In experiments on SnS (Pnma) at ambient pressure, the volume is 24.54 Å³/atom (diffraction). We ran PET-MAD-S 1.6 (machine-learned potential) on SnS [P63mc] (at 1.5 GPa) and found that its volume per atom is 29.0 Å³/atom.
We ran r²SCAN+D3(BJ) on the hafnium tin platinum sulfide HfSnPtS₆ [P3m1, trigonal] (keeping the HfSnPtSe₆ lattice) and found that its calculated smallest valence-to-conduction band gap at the same k-point is 1.530 eV.
When C6H14Se5 [C2] (at 3 GPa) is calculated with PET-MAD-S 1.6+D3(BJ) (machine-learned potential), the volume per atom is 10.7 Å³/atom.
When the cadmium mercury selenide Cd₃HgSe₄ [Pmm2, orthorhombic] is calculated with mBEEF, the electron band mass is 0.07 m0.